the La-Ni-In compound La$_2$Ni$_2$In [P4/mbm, no. 127] was studied in r2SCAN meta-GGA, where its atomic volume equals 22.6 Å^3/atom.
Within r2SCAN+rVV10, Hg2TcF5 [C2/m] is found to have an atomic volume of 17.4 Å^3/atom.
rubidium vanadium fluoride (RbVF$_3$) [Pm$\bar{3}$m, no. 221] was studied in r2SCAN+U, where its atomic volume equals 14.7 Å^3/atom. Experimentally, it has a volume of 14.63 Å³/atom (diffraction).
YIr2Al4 [Pnma] was studied in r2SCAN meta-GGA, where its atomic volume equals 17.1 Å^3/atom.
Ba$_2$ZnTeS$_5$ [Cmc2$_1$, no. 36] was studied in r2SCAN+rVV10, where its atomic volume equals 25.5 Å^3/atom.
Within r2SCAN meta-GGA, thulium iron carbide (Tm$_2$Fe$_{17}$C$_3$) [R$\bar{3}$m, no. 166] is found to have an atomic volume of 12.3 Å^3/atom.
Within r2SCAN+rVV10, NpHCl$_2$ [P6$_3$/mmc, no. 194] is found to have an atomic volume of 21.2 Å^3/atom.
Within r2SCAN+rVV10, Cs4La3CeTe8 [R-3m] is found to have an atomic volume of 42.7 Å^3/atom.
Within r2SCAN+rVV10, C$_{12}$H$_{18}$ClNO$_2$ [P2$_1$, no. 4] is found to have an atomic volume of 9.2 Å^3/atom.
the Zr-Ta-Ni compound ZrTa$_3$Ni$_2$ [Fmm2, no. 42] was studied in r2SCAN meta-GGA, where its atomic volume equals 16.0 Å^3/atom.
Within r2SCAN+rVV10, Ce2AuS4 [C2/m] is found to have an atomic volume of 25.3 Å^3/atom.
Within r2SCAN meta-GGA, the Cu-Au-Zn compound CuAu$_2$Zn [I4/mmm, no. 139] is found to have an atomic volume of 15.0 Å^3/atom.
Within r2SCAN meta-GGA, ZrGa2Ge [I4/mmm] is found to have an atomic volume of 17.3 Å^3/atom.
Within r2SCAN meta-GGA, MnNi5As [P4/mmm] is found to have an atomic volume of 12.0 Å^3/atom.
Within r2SCAN meta-GGA, the Mg-Ag-Au compound Mg$_3$Ag$_2$Au [P4/mmm, no. 123] is found to have an atomic volume of 17.9 Å^3/atom.
Within r2SCAN meta-GGA, thallium copper tin sulfide (Tl$_2$Cu$_2$SnS$_4$) [Ibam, no. 72] is found to have an atomic volume of 23.0 Å^3/atom. As measured, it has a volume of 22.58 Å³/atom (175 K, diffraction).
Within r2SCAN meta-GGA, Np$_2$AsH$_2$S [P$\bar{3}$m1, no. 164] is found to have an atomic volume of 16.6 Å^3/atom.
Within r2SCAN+U, CoMn(PO4)2 [P1] is found to have an atomic volume of 11.7 Å^3/atom.
the Cr-Mn-Pt-Zn compound CrMnPtZn [F$\bar{4}$3m, no. 216] was studied in r2SCAN meta-GGA, where its atomic volume equals 14.2 Å^3/atom.
the Co-Ni-Pt compound Co$_2$Ni$_5$Pt$_4$ [C2/m, no. 12] was studied in r2SCAN meta-GGA, where its atomic volume equals 12.8 Å^3/atom.
CmSbBr$_6$ [C2, no. 5] was studied in r2SCAN+rVV10, where its atomic volume equals 34.9 Å^3/atom.
zinc gallium fluoride (ZnGaF$_5$) [Immm, no. 71] was studied in r2SCAN meta-GGA, where its atomic volume equals 12.4 Å^3/atom.
BaSrNH [R3m, no. 160] was studied in r2SCAN meta-GGA, where its atomic volume equals 21.8 Å^3/atom.
Within r2SCAN+U, potassium silver chromium fluoride (K$_3$Ag$_2$CrF$_9$) [P$\bar{3}$m1, no. 164] is found to have an atomic volume of 15.7 Å^3/atom.
Within r2SCAN meta-GGA, the Ba-Ag-Au-In compound BaAgAu$_2$In [I$\bar{4}$m2, no. 119] is found to have an atomic volume of 25.2 Å^3/atom.
Within r2SCAN meta-GGA, V3AlN [Cmcm] is found to have an atomic volume of 11.9 Å^3/atom.
Within r2SCAN+rVV10, Sr2BiGeSe5 [Cmc21] is found to have an atomic volume of 27.7 Å^3/atom.
Within r2SCAN meta-GGA, NaLiMgGe [F-43m] is found to have an atomic volume of 18.5 Å^3/atom.
AcB$_2$O$_4$Br [P$\bar{1}$, no. 2] was studied in r2SCAN meta-GGA, where its atomic volume equals 15.0 Å^3/atom.
Within r2SCAN meta-GGA, calcium palladium germanide (CaPdGe$_3$) [P2/m, no. 10] is found to have an atomic volume of 20.1 Å^3/atom.
Within r2SCAN meta-GGA, the Y-Cr-Fe compound YCr$_5$Fe$_7$ [Imm2, no. 44] is found to have an atomic volume of 13.8 Å^3/atom.
Within r2SCAN+rVV10, Ba6TeSe2S3 [C2/m] is found to have an atomic volume of 35.4 Å^3/atom.